Formula & Symmetry & System & experimental value & Method & Remark & Result \\
\hline
TiPbSr2O6 & #123 & - & - & MACE-MPA-0 (machine-learned potential) & - & ΔEf -2.5 eV per atom \\
ordered Sc0.8In0.2N & #71 & - & - & r2SCAN meta-GGA & - & ΔEf -1.7 eV per atom \\
IrCoSi2 & P21 & +2.4% uniaxial strain along [001], other dimensions held & - & DFT (PBE) & - & E(ε) − E(0) 5.886 meV/atom; uniaxial normal stress (compression negative) 6.198 GPa \\
Na3Cl2I & #164 & +0.8% isotropic strain within the (0001) plane & - & DFT (PBE) & - & calculated lowest direct band-gap energy E_dir 3.010 eV \\
Fe & Im-3m & -0.8% biaxial strain in the (001) plane & - & MACE-MPA-0 (machine-learned potential) & - & E(ε) − E(0) 1.324 meV/atom; average in-plane normal stress (+ tensile, − compressive) -2.221 GPa \\
SrNa2GeS4 & #121 & +1.5% uniaxial deformation along [001] & - & MACE-MPA-0 (machine-learned potential) & - & E(ε) − E(0) 0.806 meV/atom; uniaxial normal stress (compression negative) 0.696 GPa \\
SnZnS3 & #161 & - & - & HSE06@PBE & - & calculated bandgap energy 1.2 eV \\
TiTa5C3Si3 & #8 & -2.25% biaxial strain in (001), no Poisson relaxation & - & DFT (PBEsol) & - & density of electronic states g(E) within roughly 0.4 eV on either side of the Fermi level 0.405 states/eV per atom; E(ε) − E(0) 21.57 meV/atom; average in-plane normal stress (+ tensile, − compressive) -12.00 GPa \\
WSTe & #160 & P = 1 GPa & - & TASK & - & calculated lowest direct band-gap energy E_dir 1.771 eV \\
Al2GaAs3 & #156 & -1.6% uniaxial deformation along [1-100] & - & DFT (PBEsol) & without LO-TO splitting & ω_max(Γ) 371 cm^-1 \\
PbMg7Se6Te2 & #38 & - & - & DFT (PBEsol) & - & electron band mass 0.55 m_e \\
A15 V3Ge & #223 & +0.75% uniaxial deformation along [001] & - & DFT (PBE) & - & crystallographic density Dx 6.911 g/cm3; average nearest-neighbor distance ⟨dNN⟩ 2.441 Å; shortest Ge nearest-neighbour distance 2.661 Å; first-shell Ge bond distance (max.) 2.673 Å; mean transverse normal strain -0.284 % \\
MnCdS2 & #8 & +1.6% uniaxial deformation along [100] & unstrained Mn0.5Cd0.5S (alloy): optical gap 2.24 eV (powder, direct-gap plot, (αhν)^2, diffuse reflectance Tauc plot) & DFT (PBEsol) & - & calculated bandgap energy 0.4 eV \\
Sr4MoCr3O12 & P4/mmm & - & - & r2SCAN meta-GGA & - & total magnetic moment per atom 0.1 μ_B/atom \\
3R-moly disulfide & #160 & +1% uniaxial deformation along [0001] & unstrained MoS2 (3R, R3m): density 5.0098 g/cm³ (single crystal); unstrained MoS2 (rhombohedral, R3m): a = 3.16, c = 18.45 Å & PBE+D3(BJ) & - & lattice parameter along the a axis 3.150 Å; cell parameter along the c axis 18.14 Å; crystallographic density Dx 5.114 g/cm3; average nearest-neighbor distance ⟨dNN⟩ 2.399 Å; shortest S nearest-neighbour distance 2.399 Å; first-shell S bond distance (max.) 2.400 Å \\
Ti2CoAl & P4/mmm & - & - & MACE-MPA-0 (machine-learned potential) & without LO-TO splitting & ω_max(Γ) 391 cm^-1 \\
delta-Ni3Nb & - & - & volume 12.44 Å³/atom (diffraction) & PET-OMat-S (machine-learned potential) & - & volume per atom 12 Å³/atom \\
Bi3Zn6As & #166 & - & - & r2SCAN meta-GGA & - & density of electronic states g(E) within roughly 0.2 eV on either side of the Fermi level 0.281 states/eV per atom \\
Zn2SSe & R3m & +0.75% uniaxial strain along [1-100] & - & GLLB-SC & - & calculated bandgap energy 2.4 eV \\
CsN2 & #139 & in the CsO2 lattice & - & DFT (PBEsol) & - & density of electronic states g(E) within roughly 0.2 eV on either side of the Fermi level 0.564 states/eV per atom; average vF 4.210 10⁵ m/s \\
ordered AlP0.875As0.125 & #25 & - & - & DFT (PBE) & doubtful & hole effective mass (harmonic mean over directions) 0.334 m_e \\
In2ScYN4 & #166 & R-3m-type order, 0% pairs of dissimilar atoms & - & PET-MAD-S 1.6 (machine-learned potential) & - & volume per atom 13 Å³/atom \\
WZrHfC & #187 & - & - & r2SCAN meta-GGA & - & volume per atom 16 Å³/atom \\
ordered Cd0.25Zn0.75S & #8 & P = 12 GPa & - & MACE-MPA-0+D3(BJ) (machine-learned potential) & - & volume per atom 18 Å³/atom \\
HfNb2TiO8 & Pmm2 & - & - & optB88-vdW & doubtful: it includes the strain energy of another functional's geometry & ΔEf -3.1 eV per atom \\
Hf4ZnCdO10 & #38 & - & - & rSCAN & doubtful: it includes the strain energy of another functional's geometry & ΔEf -3.3 eV per atom \\
Ni3CoGe2Si2 & #6 & +1.5% uniaxial deformation along [001] & - & DFT (PBEsol) & - & density of electronic states g(E) within roughly 0.2 eV on either side of the Fermi level 0.303 states/eV per atom; E(ε) − E(0) 1.186 meV/atom; uniaxial normal stress (compression negative) 1.924 GPa \\
gallium mononitride (GaN) & - & +1.5% isotropic strain within the (0001) plane & unstrained GaN (hexagonal, P63mc): band gap 3.4 eV & DFT-LDA & - & calculated bandgap energy 1.8 eV \\
Ni9CoFeMn & #38 & - & - & DFT (PBEsol) & - & density of electronic states g(E) within roughly 0.4 eV on either side of the Fermi level 1.099 states/eV per atom; spin polarization around the Fermi energy -48.36 %; maximum site-projected spin moment 3.217 μ_B \\
HAlO2 & #205 & +2.4% strain along [001], no Poisson relaxation & - & SevenNet-l3i5 (machine-learned potential) & - & E(ε) − E(0) 4.771 meV/atom; uniaxial normal stress (compression negative) 8.868 GPa \\
MoW3Se6Te2 & #25 & +2% uniaxial deformation along [001] & - & HSE06@PBE & - & calculated lowest direct band-gap energy E_dir 1.363 eV \\
thallium fluorosilicate (Tl2SiF6) & #225 & - & a = 8.6 Å (J1_1 (K2PtCl6 type), diffraction), density 5.72 g/cm³ & r2SCAN meta-GGA & - & lattice parameter along the a axis 8.442 Å; crystallographic density Dx 6.082 g/cm3; average nearest-neighbor distance ⟨dNN⟩ 1.991 Å \\